Simulation summary

1. aluminum tin oxide Al<sub>4</sub>SnO<sub>8</sub> in C2/m, #12, Pb<sub>Al</sub> (6-fold site), 25% Pb: PBE computed largest spacing between adjacent energy levels near the Fermi level 2.162 eV, computed energy gap between occupied and unoccupied states 0.000 eV
2. BiSbSeTe2 in P1, neutral Se vacancy (3-fold site), 30-atom cell: HSE06@PBE computed largest spacing between adjacent energy levels near the Fermi level 0.343 eV, computed energy gap between occupied and unoccupied states 0.343 eV
3. tungsten molybdenum sulfide W<sub>3</sub>MoS<sub>8</sub> in Imm2, #44, neutral S<sub>W</sub> (site 2 of 2), 24-atom cell: PBE+D3(BJ) computed largest spacing between adjacent energy levels near the Fermi level 0.339 eV, computed energy gap between occupied and unoccupied states 0.000 eV; vs experiment: Mo0.25W0.75S2 (alloy, P63/mmc): optical gap 1.9 eV (1 layer, reflectance contrast at room temperature)
4. galena (PbS) in Fm-3m, neutral Li interstitial, 32-atom cell: mBJ computed largest spacing between adjacent energy levels near the Fermi level 1.033 eV, computed energy gap between occupied and unoccupied states 0.000 eV; vs experiment: undoped PbS (Fm-3m): band gap 0.41 eV (bulk)